AlB2-type titanium diboride in P6/mmm, #191
functional: r2SCAN+D3(BJ)-ATM
mean atomic volume: 8.4 Å3/atom
expt.: volume 8.59 Å³/atom (diffraction)

Ca2MgAg in Cmmm, #65
functional: HSE06
mean atomic volume: 29.0 Å3/atom